How well do first-principles methods describe LaCuSn (P63/mmc)?

Lattice constant c: calculated: PBEsol 8.098 Å | lab: 8.173 Å (powder and single-crystal XRD)
Lattice constant a: calculated: PBEsol 4.533 Å | lab: 4.583 Å (powder and single-crystal XRD)